Within r2SCAN+D3(BJ), MoZrN2 (P-3m1) is found to have a volume of 11.0 Å³/atom.
AlFeLa2O6 (R-3) (uniaxially strained by -1.5% along [0001]) was studied in SevenNet-0 (machine-learned potential), where its volume equals 11.7 Å³/atom.
Zr3Hf4N7 (R-3m) (uniaxially strained by +1% along [0001]) was studied in MACE-MPA-0 (machine-learned potential), where its volume equals 12.0 Å³/atom.
In experiments on NaI (Fm-3m), the volume is 33.90 Å³/atom (diffraction). Within r2SCAN, NaI (Fm-3m) is found to have a volume of 33.5 Å³/atom.